formula, system, method, remark, highest Γ-point phonon frequency [cm^-1], measured
2H-MoTe₂, "under biaxial strain of +4.5% in the (0001) plane, other dimensions fixed", rev-vdW-DF2, without LO-TO splitting, 273, unstrained MoTe2 (P63/mmc): highest zone-centre phonon = 290 cm⁻¹ (micro-Raman)